{"formula": "spinel zinc gallate", "sg": "Fd-3m", "case": "uniaxially strained by +2.4% along [111]", "xc": "PBEsol", "calculated smallest direct gap [eV]": 2.490}
{"formula": "Pb2HfSnO6", "sg": "Pmm2", "case": "(010) biaxial strain, ε_∥ = +2%, ε_⊥ = 0", "xc": "r²SCAN", "calculated smallest direct gap [eV]": 3.205}
{"formula": "anti-Ruddlesden-Popper Sr4Sb2O", "sg": "I4/mmm", "xc": "revPBE", "calculated smallest direct gap [eV]": 1.206}
{"formula": "ordered Ga0.5Al0.5N", "sg": "P3m1", "case": "(0001) biaxial strain, ε_∥ = +2.4%, ε_⊥ = 0", "xc": "GLLB-SC", "calculated smallest direct gap [eV]": 4.024}
{"formula": "WMoS2Se2", "sg": "Cm", "xc": "GW (G0W0 from PBE)", "calculated smallest direct gap [eV]": 1.842, "expt.": "WMoS2Se2 (alloy, P63/mmc): optical gap = 1.74 eV (nanostructure, UV-Vis absorbance)"}
{"formula": "Zn4WO7", "sg": "F-43m", "case": "(111) in-plane biaxial strain of -2%", "xc": "HSE06@PBE", "calculated smallest direct gap [eV]": 4.714}
{"formula": "ordered In1.5Ga0.5O3", "sg": "R3", "xc": "LDA", "calculated smallest direct gap [eV]": 1.663}
{"formula": "RbScPBr", "sg": "R3m", "xc": "HSE06", "calculated smallest direct gap [eV]": 3.076}